First-principles data

Mn2NiCo [P4/mmm] was studied in DFT-PBEsol, where its magnetic moment per atom equals 2.16 μB/atom.
Mg2AlNbO6 [Fm-3m] was studied in DFT-HSE06, where its calculated smallest direct gap equals 3.194 eV.
Within SevenNet-l3i5 (machine-learned potential), ZnMgSrSi2 [I-4m2] is found to have an E_f of -0.32 eV/atom.
Within DFT (LDA), BiIn2 [P63/mmc] is found to have a density of states within about 0.2 eV of the Fermi energy of 0.424 states/eV per atom.
Within EAM (force field), CuPd2Pt3 [P-3m1] is found to have an incompressibility of 241 GPa.
Cs2SrMnI5Br [I4mm] was studied in DFT (LDA) (remark: doubtful: it includes the strain energy of another functional's geometry), where its mixing enthalpy with respect to Fm-3m Cs2SrMnBr6 and Fm-3m Cs2SrMnI6 equals 2.343 meV per atom.
Within DFT-PBEsol, Li2IBr [I-42d] is found to have an elastic Debye temperature θ_D of 142.6 K.
Within DFT-r2SCAN, Ge6S2Te3Se [Cm] (remark: doubtful: it relaxed to a cell whose proportions differ from the given one's by over 8%) is found to have a lowest ω_opt(Γ) (< 0 if imaginary) of 37.20 cm-1, an ε_∞ (isotropic average) of 20.20 and an isotropically averaged refractive index n(λ → ∞) of 4.495.
Within r2SCANh, K2CaZn2Te4 [C2/m] (on the lattice of K2CaCd2Te4) is found to have a calculated band-gap energy of 2.16 eV.
Within DFT-HSE06, Ta2AlLaO8 [Imm2] is found to have an E_f of -3.03 eV/atom.
GaCuNi2 [P4/mmm] (sheared by +6.75% between the [110] and [001] axes) was studied in HSEsol, where its density of states within about 0.2 eV of the Fermi energy equals 0.214 states/eV per atom, its total energy per atom referenced to zero strain equals 19.68 meV per atom and its shear stress equals 8.406 GPa.
Within AM05+U, CdHgC4N4S4 [I-4] (lattice fixed to that of HgZnC4N4S4) is found to have a calculated smallest direct gap of 2.617 eV. In experiments on unstrained CdHgC4N4S4 (I-4), the band gap is 3.27 eV.
Within r2SCAN+D3(BJ), Sb2S2Se [R-3m] (at a pressure of 4.5 GPa) (remark: without LO-TO splitting) is found to have a highest phonon wavenumber at q = 0 (without LO–TO splitting) of 299 cm-1.
NiCo2Si3P6 [C2] (-1.2% isotropic strain within the (010) plane) was studied in PBEsol+DMFT, where its calculated band-gap energy equals 0.00 eV.
Cu2CaSiTe4 [I-42m] was studied in GW (G0W0 from HSE06) (remark: doubtful: the k-mesh, or the interpolation on it, may be too coarse), where its calculated smallest direct gap equals 2.256 eV.
AlGa2P2Sb [I-4m2] (at a pressure of 3 GPa) was studied in DFT-PBEsol, where its lowest ω_opt(Γ) (< 0 if imaginary) equals 61.53 cm-1, its average κ_L at room temperature equals 18.54 W/m-K, its phonon thermal conductivity perpendicular to the c-axis at room temperature equals 21.59 W/m-K and its average κ_L at room temperature (isotopically pure) equals 18.84 W/m-K.
Within DFT-r2SCAN, β-MoGe2 [I4/mmm] (+4.5% shear strain between [001] and [100]) is found to have a mean nearest-neighbour distance of 2.654 angstrom, a smallest first-neighbour distance of germanium of 2.650 angstrom and a longest Ge bond length in the first coordination shell of 2.800 angstrom.
NaTe [P63/mmc] was studied in PBE0, where its calculated smallest direct gap equals 1.569 eV.
HgZnSeTe [P3m1] was studied in DFT-PBEsol, where its volume per atom equals 28.2 Å³/atom.
Within DFT-r2SCAN, SrHfPd2 [P4/mmm] is found to have a basal-plane ρλ of 13.50 10⁻¹⁶ Ω m² and a ρλ along the c-axis of 17.17 10⁻¹⁶ Ω m².
AgGeP [R3m] was studied in DFT-PBEsol (remark: without LO-TO splitting), where its highest phonon wavenumber at q = 0 (without LO–TO splitting) equals 431 cm-1.
AuCaBa2 [P4/mmm] was studied in DFT-r2SCAN, where its basal-plane ρλ equals 18.32 10⁻¹⁶ Ω m² and its ρλ along the c-axis equals 25.32 10⁻¹⁶ Ω m².
Within DFT-PBEsol, VMoN [P3m1] (lattice fixed to that of TiVN) is found to have an ab-plane electron-phonon resistivity at room temperature of 23.06 μΩ·cm, a 300 K lattice-scattering resistivity along c of 17.95 μΩ·cm, an electron-phonon coupling constant λ of 0.878 and an electron MFP at room temperature of 2.904 nm.
Within WC, CaMgCd2Se4 [P2/m] is found to have a harmonic average of the effective mass of holes over crystal directions of 0.440 mₑ.